Calculations on a (111)-oriented surface of L12 Ni₃Pd (d_slab = 6.3 Å) with WC yield a calculated energy band gap of 0.00 eV.
With revTPSS, we obtain for ordered Sn₀.₇₅Ge₀.₂₅O (P2₁) a calculated energy band gap of 1.43 eV.
Calculations on a sheet of MgAl2H8 (P-3m1) (2 layers) with PBE+D3(BJ) yield a calculated energy band gap of 4.56 eV.
With DFT (PBE), we obtain for a (11-20)-oriented surface of AuGaSc (P6₃mc) (d_slab = 4.4 Å) a calculated energy band gap of 0.00 eV.
In experiments on bulk O2Si (amorphous, fused silica), the band gap is 9.0 eV (298 K). With HSE06@PBE, we obtain for a (001)-oriented surface of alpha-cristobalite O₂Si (d_slab = 5.3 Å) a calculated energy band gap of 5.24 eV.
Experiment gives bulk ScSi (Cmcm) a band gap of 0 eV (metallic, no gap). With DFT (PBEsol), we obtain for a (001)-oriented surface of CrB-type ScSi (Cmcm) (d_slab = 9.1 Å) a calculated energy band gap of 0.00 eV.
Calculations on Cd2SSe (R3m) with DFT (PBE) yield a calculated energy band gap of 0.71 eV.
In experiments on bulk AlSb (F-43m), the band gap is 1.6 eV. Calculations on a (110)-oriented surface of zincblende AlSb (d_slab = 8.7 Å) with RPBE+D3 yield a calculated energy band gap of 0.81 eV.
When O4VY (I41/amd) is measured, the band gap is 3.5 eV (host of activated phosphor). With hybrid DFT (HSE06), we obtain for O₄VY (I4₁/amd) a calculated energy band gap of 4.46 eV.
Calculations on a (11-20)-oriented surface of ordered Mg₀.₅Cd₀.₅Se (P3m1) (d_slab = 8.6 Å) with DFT (PBEsol) yield a calculated energy band gap of 2.17 eV.
Experiment gives bulk TiSi (Pnma) a band gap of 0 eV (metallic, no gap). Calculations on the (010) surface of TiSi (Cmmm) (8.2 Å film) with DFT (PBEsol) yield a calculated energy band gap of 0.00 eV.
Calculations on a (11-20)-oriented surface of ordered In₀.₅Al₀.₅P₀.₅Sb₀.₅ (P3m1) (d_slab = 6.5 Å) with DFT (r2SCAN) yield a calculated energy band gap of 1.03 eV.
Calculations on a (11-20)-oriented surface of ordered Mg₀.₂Cd₀.₆Zn₀.₂Te (R3m) (d_slab = 9.0 Å) with PBEsol+D3(BJ) yield a calculated energy band gap of 1.87 eV.
With HSE06@PBE, we obtain for Hf₂S₄Se₂Zr (C2/m) a calculated energy band gap of 1.63 eV.
Calculations on a (010)-oriented surface of LuO₄Ta (Pc) (d_slab = 10.1 Å) with hybrid DFT (HSE06) yield a calculated energy band gap of 5.43 eV.
With hybrid DFT (HSE06), we obtain for the (11-20) surface of PbAl2HfO6 (P-3m1) (7.0 Å film) a calculated energy band gap of 2.86 eV.
Experimentally, bulk In2Te3 (α, F-43m) has a band gap of 1.1 eV (298 K). Calculations on a (11-20)-oriented surface of Bi2Te3-type In₂Te₃ (R-3m) (d_slab = 8.6 Å) with DFT (PBEsol) (remark: doubtful: the gap is so narrow that the bands may be crossed or inverted) yield a calculated energy band gap of 0.05 eV.
In the lab, Hf0.5Ti0.5O2 (orthorhombic, Pbcn) shows an optical gap of 3.42 eV (film, annealed, indirect allowed transition, XPS Hf:Ti 0.38:0.62, optical absorption). With DFT (PBEsol), we obtain for ordered Hf₀.₅Ti₀.₅O₂ (P2₁) a calculated energy band gap of 2.50 eV.
As measured, Al0.5In0.5N (alloy, wurtzite, P63mc) has an optical gap of 2.56 eV (film, sputtered on sapphire, degenerate n-type 10^20-10^21 cm-3, Burstein-Moss shifted). With DFT (PBEsol), we obtain for the (11-20) surface of InAlN2 (P3m1) (5.0 Å film) a calculated energy band gap of 0.73 eV.
In experiments on GeS (Pnma), the band gap is 1.6 eV (nanostructure, 60 layers, absorption edge). Calculations on a sheet of α-GeS (3 ML) with DFT-LDA yield a calculated energy band gap of 1.15 eV.
Measurements on bulk I3PbTl (Cmcm) find a band gap of 2.23 eV (powder, 295 K, diffuse reflectance). Calculations on a (110)-oriented surface of I₃PbTl (Cmcm) (d_slab = 17.5 Å) with DFT (PBEsol) yield a calculated energy band gap of 2.22 eV.
Calculations on ordered Al₀.₁₂₅Ga₀.₈₇₅N (P3m1) with PBE0@PBE yield a calculated energy band gap of 4.14 eV.
Experimentally, LiNZn (F-43m) has a band gap of 1.91 eV (at an unstated temperature). Calculations on half-Heusler LiNZn with HSE06@PBE yield a calculated energy band gap of 1.69 eV.
Calculations on a sheet of GeSb₂Te₄ (R3m) (layer count 1) with rev-vdW-DF2 yield a calculated energy band gap of 0.36 eV.
Calculations on the (11-20) surface of InGaNAs (P3m1) (3.6 Å film) with r²SCAN+D3(BJ) yield a calculated energy band gap of 1.66 eV.
With PBE+D3(BJ), we obtain for CdCl₆Ge (R3) a calculated energy band gap of 2.45 eV.
Calculations on ordered Sn₀.₅Ge₀.₅O₂ (P2₁/c) with RPBE yield a calculated energy band gap of 0.97 eV.
In experiments on GeO2 (P42/mnm), the band gap is 4.68 eV (rutile). Calculations on argutite (GeO₂) with HSE06@PBE yield a calculated energy band gap of 2.96 eV.
Calculations on the (11-20) surface of AlGaAs2 (P3m1) (8.0 Å film) with HSE06@PBE yield a calculated energy band gap of 2.06 eV.
Calculations on a (010)-oriented surface of AlBN₂ (Pmc2₁) (d_slab = 10.0 Å) with hybrid DFT (HSE06) yield a calculated energy band gap of 3.13 eV.
Calculations on Cd₆S₂SeTe₃ (P31m) with HSEsol yield a calculated energy band gap of 0.88 eV.
Calculations on a (11-20)-oriented surface of ordered Cd₀.₅Zn₀.₅S (P3m1) (d_slab = 3.9 Å) with HSE03 yield a calculated energy band gap of 3.55 eV.